DFT results

[PET-OMat-S+D3(BJ) (machine-learned potential)] In3GaAlAs5 (Cm, no. 8) (remark: without LO-TO splitting): maximum zone-center phonon frequency (no LO-TO splitting) = 343 1/cm
[r2SCAN+SOC] Heusler TiRu2Ga (Fm-3m, no. 225): DOS near E_F (about ±0.2 eV) = 0.821 states/eV per atom
[PBEsol+SOC] Fr2TlGaCl6 (Fm-3m, no. 225): bulk modulus K = 23 GPa
[PET-OMAD-S (machine-learned potential)] TaTi3Ge2 (I4mm, no. 107) (remark: without LO-TO splitting): maximum zone-center phonon frequency (no LO-TO splitting) = 348 1/cm
[r2SCAN+SOC] SrAl2PtPb (Fmm2, no. 42): volume = 23 Å³ per atom
[r2SCAN] AlB3N3Sb (R3m, no. 160): DOS near E_F (about ±0.2 eV) = 0.144 states/eV per atom
[r2SCAN+D3(BJ)] Sc3InO4Cl2Br2 (Fmm2, no. 42): formation enthalpy = -2.8 eV/atom
[PET-MAD-S 1.6 (machine-learned potential)] Rb3Sc3TeSe5 (Cm, no. 8): speed of sound (shear waves, polycrystal) = 2.436 km/s, Debye temperature from elastic constants = 262.5 K
[r2SCAN] Cd2Be2SeTe3 (P3m1): calculated density = 5.378 g/cm3, average nearest-neighbor distance ⟨d_NN⟩ = 2.514 angstrom, unit-cell edge length a = 4.198 angstrom, c-axis lattice parameter = 14.25 angstrom, average distance from the Be site to its 4 nearest neighbors = 2.495 angstrom
[PBEsol] Be4Te3O (Amm2, no. 38): largest normal-mode wavenumber at the simulation cell's Brillouin-zone center = 666.1 1/cm
[AM05] Cu2CrScO4 (C2/m, no. 12): largest local spin magnetic moment μ_spin = 2.745 Bohr magnetons
[HSE06] Pt2Mo-type VNi2 (Immm, no. 71), +3% axial strain along [001] at fixed cross-section: softest optical mode frequency at q = 0 (negative if unstable) = 178.9 1/cm
[LDA] Hf3ZrV2N6 (P-6m2, no. 187): DOS near E_F (about ±0.4 eV) = 0.506 states/eV per atom
[PBEsol] CrFe2Ni (P4/mmm, no. 123), at a pressure of 2.5 GPa (remark: doubtful): magnetic moment = 0.4 Bohr magnetons per atom
[r2SCAN] KScO2 (P63/mmc, no. 194): volume = 14 Å³ per atom
[PBEsol] OsAlO4 (P21/c, no. 14): isotropic aggregate V_P = 7.106 km/s, speed of sound (shear waves, polycrystal) = 3.816 km/s, Debye temperature from elastic constants = 592.8 K
[PBEsol] LiZrIrGe (F-43m, no. 216): m_h* (harmonic average over directions) = 0.640 m_e, G_VRH = 74.16 GPa, E_VRH = 193.0 GPa, elastic stiffness coefficient c11 = 221.8 GPa, elastic stiffness coefficient c12 = 132.1 GPa
[HSE06] Ca4CdCuO6 (C2/m) (remark: doubtful): m_h* (harmonic average over directions) = 1.641 m_e
[PBEsol] Mg2LaInSi (I4mm, no. 107): DOS near E_F (about ±0.2 eV) = 0.573 states/eV per atom, G_VRH = 29.26 GPa, E_VRH = 75.42 GPa, elastic stiffness coefficient c11 = 86.97 GPa, elastic stiffness coefficient c12 = 47.80 GPa, elastic stiffness coefficient c13 = 46.25 GPa
[GW (G0W0 from r2SCAN)] InAl4N5 (I-4): theoretical direct band gap = 4.378 eV; vs experiment: Al0.8In0.2N (alloy, P63mc): band gap 4.24 eV (film, along c, 300 K, spectroscopic ellipsometry)
[optPBE-vdW] Ti3SSe5 (P3m1, no. 156): volume = 22 Å³ per atom
[r2SCAN] FeGa (Pm-3m, no. 221): calculated density = 8.210 g/cm3, average nearest-neighbor distance ⟨d_NN⟩ = 2.546 angstrom, unit-cell edge length a = 2.939 angstrom, average distance from the Ga site to its 8 nearest neighbors = 2.546 angstrom
[PBEsol] Y3GaInN5 (Imm2, no. 44) (remark: without LO-TO splitting): maximum zone-center phonon frequency (no LO-TO splitting) = 606 1/cm
[PBEsol] ordered Hg0.25Zn0.75Se (Amm2, no. 38): volume = 24 Å³ per atom
[HSE06] TiNi2Si2 (I4/mmm): elastic stiffness coefficient c33 = 313.2 GPa, elastic stiffness coefficient c44 = 78.50 GPa, VRH Poisson's ratio = 0.347, isotropic aggregate V_P = 6.763 km/s, speed of sound (shear waves, polycrystal) = 3.272 km/s, Debye temperature from elastic constants = 470.1 K
[PBEsol] ZnNbF6 (P312, no. 149): volume = 13 Å³ per atom
[DD-RSH-CAM] Sr3CaSO3 (Pm-3m, no. 221): theoretical E_g = 5.3 eV
[PET-OMat-S+D3(BJ) (machine-learned potential)] rhombohedral MoS2, uniaxial strain ε = +2% along [0001]: isotropic average of the lattice thermal conductivity tensor at 300 K = 64.26 W/mK, basal-plane (⊥ c) lattice thermal conductivity at T = 300 K = 95.54 W/mK, lattice thermal conductivity parallel to c (300 K) = 1.690 W/mK, directionally averaged lattice thermal conductivity at 300 K without isotope scattering = 76.60 W/mK; vs experiment: unstrained MoS2 (P63/mmc): thermal conductivity 50 W/(m K) (multilayer, approximate), thermal conductivity 110 W/(m K) (in the basal plane, 295 K, time-resolved magneto-optic Kerr effect); unstrained MoS2 (phase not stated): thermal conductivity 4.75 W/(m K) (along c, 298 K, bulk, approximate value)
[r2SCAN] GdFe2Si2 (I4/mmm): theoretical E_g = 0.0 eV
[r2SCAN] Mg3Zn2O5 (C2/m), +0.75% biaxial strain in the (010) plane: theoretical direct band gap = 3.542 eV
[PBEsol] CsLi2Cl2I (P21/m): formation enthalpy = -1.8 eV/atom
[HSE06] Ta3Cd (Cmmm, no. 65) (remark: doubtful: it includes the strain energy of another functional's geometry): formation enthalpy = 0.1 eV/atom